Crystal & Space group & Functional & Formation enthalpy [eV/atom] & expt. \\
\hline
wurtzite-derived Zn$_{3}$MoN$_{4}$ & - & DFT (r2SCAN) & -0.36 & - \\
BaVO$_{3}$Cl & Pnma & DFT (r2SCAN) & -2.89 & - \\
U(PO$_{4}$)Cl & Cmcm & r²SCAN+U & -2.89 & - \\
Rb$_{2}$NaMoF$_{6}$ & Fm$\bar{3}$m & r²SCAN+U & -3.03 & - \\
KAg$_{2}$NbSe$_{4}$ & Ama2 & r²SCAN+rVV10 & -0.73 & - \\
CaAl$_{2}$Te$_{4}$ & P4/nbm & r²SCAN+rVV10 & -0.92 & - \\
CuN3 & I41/amd & r²SCAN+rVV10 & 0.56 & formation enthalpy 0.728 eV per atom \\
ordered Ba$_{1.5}$Ca$_{0.5}$GeO$_{4}$ & P$\bar{3}$m1 & DFT (r2SCAN) & -2.75 & - \\
AgBi2RhO6 & R3 & DFT (r2SCAN) & -0.92 & - \\
BaZnCl4 & Pbcn & r²SCAN+rVV10 & -2.23 & - \\
Cr3Se3S & Cm & DFT (r2SCAN) & -0.87 & - \\
ThCu$_{2}$P$_{2}$ & P$\bar{3}$m1 & DFT (r2SCAN) & -0.88 & - \\
Sm$_{3}$(BO$_{3}$)S$_{3}$ & P$\bar{1}$ & DFT (r2SCAN) & -2.88 & - \\
MnAl$_{2}$SeS$_{3}$ & P1 & DFT (r2SCAN) & -1.18 & - \\
Sm(HCO$_{2}$)$_{3}$ & R3m & DFT (r2SCAN) & -1.55 & - \\
InTe & R-3m & r²SCAN+rVV10 & -0.43 & InTe (I4/mcm): formation enthalpy -17.2 kcal/mol, or -0.373 eV/atom (298 K) \\